At the GLLB-SC level, SnTiZrS6 in R3, rhombohedral shows a CBM effective mass of 0.79 m_e.

At the DFT (LDA) level, SnPd in P6/mmm, hexagonal shows a V/N of 19.9 Å³ per atom. Experiment gives SnPd (Pnma) a volume of 18.74 Å³/atom (diffraction).

At the PET-MAD-S 1.6 (machine-learned potential) level, HgMg2Se2Te in Cm, monoclinic shows a formation energy of -0.95 eV/atom.

According to PET-MAD-S 1.6+D3(BJ) (machine-learned potential), Bi2CaS4 in R-3m, rhombohedral has a V/N of 25.2 Å³ per atom.

According to DFT-PBEsol, YScIn2N4 in R3m (+3% biaxial strain in the (0001) plane, other dimensions held) has a computed minimum direct band gap of 0.983 eV.

According to rev-vdW-DF2, Zr3S2Se2Te2 in P-3m1, trigonal has a DOS within ~0.2 eV of EF of 0.240 states/eV per atom.

At the DFT-PBEsol level, VBiF6 in Fm-3m, cubic shows a formation energy of -2.55 eV/atom.

According to DFT (LDA), Zr3Sr4O10 in I4/mmm, tetragonal (remark: doubtful: it includes the strain energy of another functional's geometry) has a formation energy of -3.70 eV/atom.

According to DFT-r2SCAN, Bi2O2Te (bismuth oxytelluride) in I4/mmm, tetragonal (+1.5% shear deformation between [100] and [001]) has a strain energy of 0.337 meV per atom and a shear stress of 0.359 GPa.

According to EV93, Ba3N2 (barium nitride) in C2/m, monoclinic has a DOS within ~0.4 eV of EF of 0.580 states/eV per atom.

According to TPSS, NaInO2 (sodium indate) in R-3m, rhombohedral has a computed minimum direct band gap of 2.268 eV. Experimentally, NaInO2 (R-3m) has a band gap of 3.9 eV (rhombohedral delafossite, powder, diffuse reflectance spectroscopy).

According to r2SCAN+rVV10, CrIBr2 in C2, monoclinic (spin polarization neglected) has a V/N of 26.5 Å³ per atom.

According to DFT-r2SCAN, Bi2W in I4/mcm, tetragonal has a DOS within ~0.2 eV of EF of 0.646 states/eV per atom.

At the DFT-r2SCAN level, Mg2EuGe2 in I4/mmm, tetragonal shows a V/N of 22.3 Å³ per atom.

According to PET-OMAD-S (machine-learned potential), Na4Si3Ge in Pmm2, orthorhombic (remark: without LO-TO splitting) has a highest Γ-point phonon frequency of 437 1/cm.

According to PET-MAD-S 1.6 (machine-learned potential), Ag3Au8 in C2/m, monoclinic has a formation energy of -0.03 eV/atom.

At the PET-MAD-S 1.6 (machine-learned potential) level, Zn5Be2S4Se3 in R3m, rhombohedral shows a formation energy of -0.95 eV/atom.

At the DFT-PBEsol level, V2TiHfN4 in Pmm2, orthorhombic (-0.8% strain applied along the [001] axis) shows a V/N of 9.5 Å³ per atom.

At the DFT-HSE06 level, MoZn2O4 in C2/c, monoclinic (remark: doubtful: the cell may not be fully relaxed) shows a computed band gap Eg of 1.10 eV.

According to DFT-PBEsol, Zn2Os4HfGe in P4/mmm, tetragonal has a minimum optical phonon frequency ω_min at the Γ point (imaginary modes negative) of 66.11 1/cm.

At the DFT-PBEsol level, Cs2AuH5 in I4mm (-2% biaxial strain in the (001) plane) shows a CBM effective mass of 0.69 m_e.

According to r2SCAN+rVV10, BiAs2InSe2Te4 in Pm (-3% biaxial strain in the (001) plane) has a strain energy of 13.56 meV per atom and a mean in-plane stress (negative in compression) of -2.541 GPa.

According to DFT-PBEsol, Au2Cu2AgNi3 in R3m, rhombohedral has a V/N of 13.1 Å³ per atom.

At the DFT-r2SCAN level, PtHfSi in P-62m, hexagonal (cell parameters taken from TiPtSi) shows an average nearest-neighbor distance ⟨dNN⟩ of 2.498 angstrom and an average of the 15 shortest interatomic distances from the Hf site of 2.956 angstrom.